formula & space group & system & experiment & functional & remark & result \\
\hline
4H-silicon carbide & No. 186 & (0001) plane strained biaxially by +4.5%, remaining dimensions unchanged & - & PBE & - & strain energy 70.02 meV per atom; ⟨σ$_{∥}$⟩ (tension positive) 21.55 GPa \\
MnCu$_{2}$ & No. 62 & uniaxially strained by +4.5% along [100], zero transverse strain & - & PBE & - & density of states N(E) averaged over approximately E$_{F}$ ± 0.4 eV 0.650 states/eV per atom; highest spin moment of any atom 3.380 μB; strain energy 13.54 meV per atom; axial stress under uniaxial loading (tensile positive) 7.062 GPa \\
CdSc2PbO6 & P-6m2 & - & - & r2SCAN & doubtful: it includes the strain energy of another functional's geometry & heat of formation -2.20 eV atom⁻¹ \\
RuNiCu$_{2}$ & No. 160 & - & - & PBE & - & density of states N(E) averaged over approximately E$_{F}$ ± 0.2 eV 0.996 states/eV per atom; mean magnitude of the group velocity on the Fermi surface 3.250 10⁵ m/s; direction-averaged ω$_{p}$ 5.547 eV; ω$_{p}$ (basal plane) 5.881 eV; ħω_p,c 4.812 eV; orientation-averaged ρλ product 7.448 10⁻¹⁶ Ω m² \\
InGaP$_{2}$ & No. 156 & - & - & r2SCAN & - & cell volume per atom 23.0 Å³/atom \\
VSnAs$_{2}$Cl$_{2}$ & No. 10 & pressurized to 0.5 GPa & - & rVV10 & - & lattice parameter a 5.596 Å; length of lattice vector b 3.292 Å; lattice parameter c 7.792 Å; mass density 4.791 g/cm3; mean NN distance 2.478 Å; minimum first-shell distance around As 2.438 Å \\
InGa$_{2}$Bi$_{3}$ & No. 156 & - & - & LDA & doubtful: it includes the strain energy of another functional's geometry & heat of formation 0.07 eV atom⁻¹ \\
half-Heusler TiPtGe & No. 216 & - & - & LAK & - & cell volume per atom 18.0 Å³/atom \\
1T-hafnium diselenide & No. 164 & -1.5% isotropic strain within the (0001) plane & - & LDA & without LO-TO splitting & highest Γ-point phonon frequency 226 cm-1 \\
BAs & P63/mmc & +1.5% uniaxial strain along [11-20] & - & LDA & - & strain energy 3.900 meV per atom; axial stress under uniaxial loading (tensile positive) 4.693 GPa \\
Li$_{2}$GeMoO$_{6}$ & No. 148 & [11$\bar{2}$0]–[1$\bar{1}$00] shear strain: +4.5% & - & PET-OMat-S (machine-learned potential) & - & strain energy 6.946 meV per atom; τ$_{shear}$ 4.980 GPa \\
BiScAl$_{2}$O$_{6}$ & No. 121 & pressurized to 2 GPa & - & PBEsol & - & lattice parameter a 5.177 Å; lattice parameter c 7.440 Å; mass density 6.727 g/cm3; mean NN distance 1.964 Å; minimum first-shell distance around Al 1.860 Å; maximum first-shell Al–neighbour separation r$_{max}$ 1.903 Å \\
CoAu2AgSn4 & P2/m & - & - & r2SCAN & - & net magnetization 0.10 Bohr magnetons per atom \\
sillimanite (Al$_{2}$SiO$_{5}$) & - & -1.5% isotropic strain within the (100) plane & - & rigid-ion Morse (force field) & - & strain energy 4.676 meV per atom; ⟨σ$_{∥}$⟩ (tension positive) -5.042 GPa \\
Pb$_{3}$SnRu$_{2}$O$_{9}$ & No. 123 & +0.5% isotropic strain within the (110) plane & - & PBEsol & - & highest spin moment of any atom 1.222 μB; strain energy 0.512 meV per atom; ⟨σ$_{∥}$⟩ (tension positive) 1.409 GPa \\
SnSi3C2Ge2 & P3m1 & - & - & LDA & - & density of states N(E) averaged over approximately E$_{F}$ ± 0.2 eV 0.199 states/eV per atom \\
SrTiNi$_{2}$Zn & No. 38 & -2% isotropic strain within the (001) plane & - & PET-OMat-S (machine-learned potential) & - & strain energy 3.396 meV per atom; ⟨σ$_{∥}$⟩ (tension positive) -1.509 GPa \\
Ga$_{2}$AlAs$_{2}$Sb & No. 8 & [001]–[010] shear strain: +0.75% & - & PBE & - & mean NN distance 2.522 Å; minimum first-shell distance around Al 2.481 Å; maximum first-shell Al–neighbour separation r$_{max}$ 2.683 Å \\
cobalt (Co) & No. 225 & - & saturation moment per atom 1.75 μB (fcc) & WC & - & net magnetization 1.65 Bohr magnetons per atom \\
ferroelectric LiNbO3 & R3c & started as Cc & - & RPBE & doubtful: it includes the strain energy of another functional's geometry & total energy with respect to the R$\bar{3}$c structure -29.85 meV per atom \\
TaCo$_{3}$ & No. 166 & -1.2% isotropic strain within the (0001) plane & unstrained TaCo3 (R-3m): volume 12.21 Å³/atom (diffraction) & PBEsol & - & cell volume per atom 11.3 Å³/atom \\
MoNb$_{2}$CN$_{2}$ & No. 156 & - & - & LDA & - & density of states N(E) averaged over approximately E$_{F}$ ± 0.2 eV 0.518 states/eV per atom \\
B2 AgZn & - & -2% isotropic strain within the (001) plane & - & r2SCAN & - & mass density 9.357 g/cm3; mean NN distance 2.715 Å; minimum first-shell distance around Zn 2.715 Å; maximum first-shell Zn–neighbour separation r$_{max}$ 2.715 Å \\
Hg$_{6}$ZnS$_{7}$ & No. 119 & - & - & MACE-MPA-0 (machine-learned potential) & - & heat of formation -0.22 eV atom⁻¹ \\